Calculated properties

Q: What does r2SCAN shifted to the HSE06 gap give for YbF3 (ytterbium fluoride) (space group Pnma)?
A: The static refractive index n(0) is 1.52, the high-frequency dielectric constant ε∞ is 2.31, the refractive index at 589 nm is 1.53, the long-wavelength Δn is 0.038, the birefringence value (Δn) at λ = 589 nm is 0.039 and the Abbe's number is 140.
In experiments on it, the refractive index is 1.48 (at 2200 nm) and the electronic permittivity is 2.367 (along b, 295 K, polarized infrared reflectance).

Q: What does r2SCAN shifted to the HSE06 gap give for Y2Mo3O12 (yttrium molybdate) (space group Pba2)?
A: The static refractive index n(0) is 1.91, the high-frequency dielectric constant ε∞ is 3.65, the refractive index at 589 nm is 1.96, the long-wavelength Δn is 0.032, the birefringence value (Δn) at λ = 589 nm is 0.035 and the Abbe's number is 29.
Experimentally, Y2Mo3O12 (phase not stated) has a refractive index of 2.031 (at 589 nm).

Task: estimate the r2SCAN+U shifted to the HSE06 gap result for Mg2VP3O11 (space group P2_1/c).
Answer: static refractive index n(0) 1.65, high-frequency dielectric constant ε∞ 2.72, refractive index at 589 nm 1.67, long-wavelength Δn 0.043, birefringence value (Δn) at λ = 589 nm 0.050 and Abbe's number 53

Q: What does r2SCAN+rVV10 shifted to the HSE06 gap give for Mn2Cd3Te5 (space group I-4m2)?
A: The static refractive index n(0) is 2.63, the high-frequency dielectric constant ε∞ is 6.90, the refractive index at 589 nm is 2.96, the long-wavelength Δn is 0.002, the birefringence value (Δn) at λ = 589 nm is 0.004 and the absorption threshold for vertical transitions at α = 1 μm⁻¹ is 2.30 eV.